At the DFT-HSE06 level, CdMnCr₄Se₈ [F4̄3m, cubic] (constrained to the MgMnCr₄Se₈ lattice) shows a total magnetic moment per atom of 1.21 μ_B/atom.
At the rVV10 level, CuCl₃ [C2/m, monoclinic] (ε_[001] = -2.4%, uniaxial) shows a total magnetic moment per atom of 0.00 μ_B/atom.
At the DFT (LDA) level, B20 MnSi [P213] shows a total magnetic moment per atom of 0.31 μ_B/atom. Experiment gives it a saturation moment per atom of 0.2 μB (cubic B20, single crystal, SQUID magnetometry).
According to DFT-HSE06, PdNi2Al [P4/mmm] (at 2.5 GPa) has a total magnetic moment per atom of 0.32 μ_B/atom.
According to HSE03, 2H-VS₂ has a total magnetic moment per atom of 0.33 μ_B/atom.
At the PBEsol+SOC level, Mn₄Al₃Si [P4/mmm, tetragonal] shows a total magnetic moment per atom of 0.76 μ_B/atom.
According to LDA+U, SmIr₂Sn₂ [I4/mmm, tetragonal] has a total magnetic moment per atom of 1.21 μ_B/atom.
According to DFT-r2SCAN, Ru5Pb3 [Cmmm] has a total magnetic moment per atom of 0.47 μ_B/atom.
According to DFT-r2SCAN, FeCo2AlC [P4/mmm] has a total magnetic moment per atom of 0.79 μ_B/atom.
According to DFT-HSE06, MnPd2In [Fm-3m] has a total magnetic moment per atom of 1.18 μ_B/atom.
At the AM05 level, Ni₃In [Pm3̄m, cubic] (ε_[001] = -2.4%, uniaxial) shows a total magnetic moment per atom of 0.17 μ_B/atom.
At the DFT-HSE06 level, B19 TiAu martensite ((100) plane strained biaxially by -1%) shows a total magnetic moment per atom of 0.65 μ_B/atom.
At the DFT (LDA) level, ScZrNi₂ [Fm3̄m, cubic] (constrained to the ScZrRu₂ lattice) shows a total magnetic moment per atom of 0.00 μ_B/atom.
At the DFT-r2SCAN level, MgTiPt2 [P4/mmm] shows a total magnetic moment per atom of 0.15 μ_B/atom.
At the MGGAC level, VSe2 [R3m] (at 2 GPa) shows a total magnetic moment per atom of 0.33 μ_B/atom.
According to HISS, YbLu₃Co₈ [P4̄m2, tetragonal] has a total magnetic moment per atom of 0.88 μ_B/atom.
At the DFT-r2SCAN level, spinel Ni₂GeO₄ (at 8 gigapascals) shows a total magnetic moment per atom of 0.57 μ_B/atom.
At the HSE12s level, CoAu₃ [P4/mmm, tetragonal] (remark: not the ground state) shows a total magnetic moment per atom of 0.64 μ_B/atom.
At the DFT-PBEsol level, Rb2MnI4 [I4/mmm] (-2.25% biaxial strain in the (001) plane) shows a total magnetic moment per atom of 0.00 μ_B/atom.
At the DFT (LDA) level, CuC₂N₂S₂ [C2/m, monoclinic] shows a total magnetic moment per atom of 0.00 μ_B/atom.
According to AM05, Ca₃FeCu₂O₆ [C2/m, monoclinic] has a total magnetic moment per atom of 0.28 μ_B/atom.
According to DFT-r2SCAN, VPt2S6 [C2/m] (remark: doubtful: the run may have ended in a false, metastable or unconverged electronic or spin state) has a total magnetic moment per atom of 0.11 μ_B/atom.
At the DFT-r2SCAN level, YCo₂SiP [I4mm, tetragonal] shows a total magnetic moment per atom of 0.26 μ_B/atom.
At the HISS level, L10 MnPd [P4/mmm] shows a total magnetic moment per atom of 0.00 μ_B/atom.